| Compound | Space group | Case | Method | Remark | Ionisation energy [eV] | expt. |
|---|---|---|---|---|---|---|
| Ge1 S1(11-20) | R3m, No. 160 | 11.3 Å thin film | DFT (PBEsol) | - | 4.84 | Ge1 S1 (orthorhombic (Ge1 S1-type, Pnma)): ionisation energy 5.7 eV (photoemission) |
| Ge1 Se6 Sn2 | C2/m, No. 12 | two-dimensional crystal, 2 monolayers | PBE+D3(BJ) | - | 5.74 | - |
| Al3P2As | Imm2 | (100) surface, 11.8 Å film | DFT (PBE) | - | 5.58 | - |
| wurtzite CdSe(10-10) | P63mc, No. 186 | 14.9 Å thin film | DFT (r2SCAN) | - | 5.94 | CdSe (P63mc): ionisation energy 6.62 eV (photoemission) |
| Ge5C | P3m1 | (11-20) surface, 3.8 Å film | DFT-LDA | - | 4.89 | - |
| LaCuOS | P4/nmm | (100) surface, 6.0 Å film | DFT (PBE) | - | 3.64 | - |
| GeTiO3 | - | sheet | DFT-LDA | - | 5.77 | - |
| cubic GaAs(1 1 0) | - | 12.1 Å thin film | vdW-DF-C09 | - | 4.88 | ionisation energy 5.56 eV (single crystal, (110) face, cleaved surface, photoelectric yield) |
| galena (PbS) | Fm-3m | (001) surface, 8.8 Å film | DFT (PBEsol) | - | 4.42 | PbS (Fm-3m): ionisation energy 5 eV (photoemission threshold) |
| β-Si3N4(0001) | - | 4.4 Å thin film | DFT (PBEsol) | - | 5.74 | - |
| 4H-C(0001) | - | 12.4 Å slab, dangling bonds saturated with H | PW91 | - | 3.45 | - |
| ordered Hf0.5Zr0.5O2(1 0 0) | Pmmn, No. 59 | 7.1 Å thin film | LAK | - | 6.16 | - |
| ordered Na2S0.5Se0.5(1 0 1) | P4/mmm, No. 123 | 15.3 Å thin film | DFT (r2SCAN) | - | 4.16 | - |
| Ba1 Bi1 Na1(10-10) | P-62m, No. 189 | 22.3 Å thin film | HSE06@PBE | - | 2.99 | - |
| Al1 As3 Ga1 In1 | - | (100) thin film, ~8 Å slab cut parallel to {100} of the tetragonal parent structure, with P occupying the outermost As sites | DFT (PBEsol) | - | 5.22 | - |
| Pb2SSe | R-3m | (11-20) surface, 4.2 Å film | DFT (r2SCAN) | - | 4.99 | - |
| ordered InTe0.5Se0.5 | - | two-dimensional crystal | DFT (r2SCAN) | doubtful | 5.57 | - |
| InGaAs2 | - | (100) film, about 12 Å thick ({11-20} on the underlying hexagonal axes), with Sb for the outermost As | DFT (r2SCAN) | - | 5.10 | - |
| 2H-AlN(10-10) | - | 5.4 Å thin film | DFT (PBEsol) | - | 5.77 | AlN (P63mc): ionisation energy 9.5 eV (air-exposed epitaxial film, unchanged after sputter and anneal, synchrotron ARUPS) |
| cubic TlI(1 1 0) | - | 14.9 Å thin film | HSE06@PBE | - | 5.96 | TlI (Cmcm): ionisation energy 5.6 eV (p-type) |
| S4 Sn1 Zr1(1 1 0) | Imma, No. 74 | 5.1 Å thin film | DFT (PBE) | - | 5.94 | - |
| ordered In0.5Ga0.5N(11-20) | P3m1, No. 156 | 6.7 Å thin film | DFT (PBEsol) | - | 5.53 | - |
| MoSeTe | P-3m1 | sheet, 4 layers | RPBE | - | 4.75 | - |
| S1 Se1 W1 | P-3m1, No. 164 | two-dimensional crystal, 1-layer | PBE+D3(BJ) | doubtful | 5.02 | - |